TmVO4 [I41/amd] by HSE06 (remark: 4f levels left out) → computed least direct gap 4.47 eV, computed band gap with spin-orbit coupling 4.46 eV [measured: band gap 3.7 eV (optical measurement)]
Mg6TiO8 [Fm-3m] by r²SCANh → volume 9.9 Å³ per atom